Simulation summary

Ge2BiGaTe5 [P3m1, no. 156], P3m1 site ordering, fraction of unlike pairs = 10% by rev-vdW-DF2 → calculated energy gap 0.00 eV
Sn3CdO4 [P3m1, no. 156] by rev-vdW-DF2 → hole effective mass mh* harmonically averaged over directions 0.490 m0
Fe2Co3Ag3 [P4mm, no. 99], +1.5% [001] uniaxial strain by GGA-PBE → magnetization M 1.28 μB per atom
TiNiCu [I4mm], +1% uniaxial strain along [110] by PET-OMat-S (machine-learned potential) → energy difference ΔE with respect to the unstrained lattice 0.938 meV/atom, uniaxial tensile stress (negative in compression) 2.380 GPa
rhombohedral BiFeO3 [R3c], +1% uniaxial strain along [0001] by HSE03 (remark: not the ground state) → largest atomic spin magnetic moment 4.218 Bohr magnetons; vs experimental value: unstrained BiFeO3 (rhombohedrally distorted perovskite, R3c): ordered moment 4.11 μB (single crystal, for Fe)
lacunar spinel Mo4AlS8 [F-43m, no. 216], under an applied pressure of 1.5 GPa by GGA-PBEsol → electronic DOS in a window of about ±0.4 eV centered on the Fermi energy 0.517 states/eV per atom
PbCdSeTe [R3m] by GGA-PBE → lowest optical phonon frequency at Γ (imaginary shown as negative) 42.45 cm⁻¹
Pb2SnTiO6 [Pmm2, no. 25], +4.5% shear, axes [100] and [001] by GGA-PBEsol → energy difference ΔE with respect to the unstrained lattice 3.631 meV/atom, tangential stress 1.772 GPa
Zr2Pt2S4Te3Se, two-dimensional structure by GGA-PBEsol (remark: doubtful) → electronic DOS in a window of about ±0.2 eV centered on the Fermi energy 0.295 states/eV per atom
HfTi2NiSi4 [Pm, no. 6], (010)-plane biaxial strain: -1% by GGA-PBEsol → longest center-to-vertex distance in the Ti coordination polyhedron 2.955 Å, out-of-plane strain normal to (010) 0.979 %
NbW2MoS8 [P3m1], +1.6% biaxial strain in the (0001) plane, other dimensions held by PBE+D3(BJ) → calculated energy gap 0.00 eV
NiIBr, sheet, +4% biaxial strain in its plane by HSEsol → magnetization M 0.67 μB per atom
Hf2SnO6 [Immm, no. 71] by r²SCAN → volume 10.7 Å³ per atom
InScZnO4 [R3m, no. 160], -3% [1-100] uniaxial strain by MACE-MPA-0+D3(BJ) (machine-learned potential) → volume 12.7 Å³ per atom
ordered Cd0.25Zn0.75O [P3m1, no. 156], +1.5% [0001] uniaxial strain by PET-OMAD-S+D3(BJ) (machine-learned potential) → volume 12.6 Å³ per atom
Pt2Pd2GeSi3 [Pm, no. 6], -2.25% strain along the [010] axis, no transverse cell relaxation by SevenNet-l3i5 (machine-learned potential) → energy difference ΔE with respect to the unstrained lattice 3.997 meV/atom, uniaxial tensile stress (negative in compression) -3.742 GPa
PbSiGe2 [P-4m2, no. 115] by GGA-PBE → E_form 0.21 eV atom⁻¹
PdNi6Al [P4/mmm, no. 123], (001)-plane biaxial strain: +1.6% by PET-OMat-S (machine-learned potential) → volume 11.7 Å³ per atom
RbBr [Fm-3m], on the lattice of KBr by GGA-PBE → calculated energy gap 4.53 eV; vs experimental value: unstrained RbBr (rocksalt, Fm-3m): band gap 7.4 eV
Li3Cu3PAs [P3m1], +2% uniaxial strain along [1-100] by r²SCAN → electronic DOS in a window of about ±0.2 eV centered on the Fermi energy 0.046 states/eV per atom
TiWNi4 [C2/m, no. 12], (010)-plane biaxial strain: +1% by GGA-PBE → a 8.647 Å, lattice constant b 2.718 Å, unit-cell parameter c 6.990 Å, crystallographic density Dx 10.31 g/cm^3, mean nearest-neighbor separation 2.567 Å, shortest W–neighbor distance in the first coordination shell 2.586 Å
zincblende magnesium monosulfide by GW (G0W0@PBE) → calculated energy gap 5.01 eV
LiMgPdSn [F-43m, no. 216] by GGA-PBEsol → elastic constant C44 69.85 GPa, Poisson's ratio (Voigt–Reuss–Hill average) 0.286, longitudinal sound speed in the polycrystalline material 4.658 km s⁻¹, transverse elastic wave velocity in the polycrystal 2.549 km s⁻¹, Debye temperature (elastic) 331.8 K
Ga5Al3As4Sb4 [Cm], +2% uniaxial strain along [100] by SevenNet-l3i5 (machine-learned potential) → volume 27.0 Å³ per atom
Ge7C [Amm2, no. 38] by SevenNet-l3i5 (machine-learned potential) → E_form 0.29 eV atom⁻¹
RbSnClI2 [P4/mmm, no. 123], under an applied pressure of 4 GPa by GGA-PBE → volume 37.3 Å³ per atom
AlNi [R-3m], on the lattice of AlCu by AM05 → magnetization M 0.00 μB per atom
spinel magnesium cobaltite, initial space group I41/amd by GGA-PBE → bulk modulus B0 192 GPa
CuAlSn2O6 [R3, no. 146] by MACE-MPA-0 (machine-learned potential) (remark: without LO-TO splitting) → highest phonon wavenumber at q = 0 (without LO–TO splitting) 612 cm⁻¹
molybdenum(IV) telluride (MoTe2), two-dimensional structure, strained +1% along both in-plane axes by Stillinger-Weber (force field) (remark: without LO-TO splitting) → highest phonon wavenumber at q = 0 (without LO–TO splitting) 332 cm⁻¹
ScBi2FeO6 [R3, no. 146], +1.2% [0001] uniaxial strain by GGA-PBEsol → mean ε_trans -0.207 %
NaInI4 [P3m1] by PBE+D3(BJ) → elastic constant C33 31.14 GPa, elastic constant C44 6.23 GPa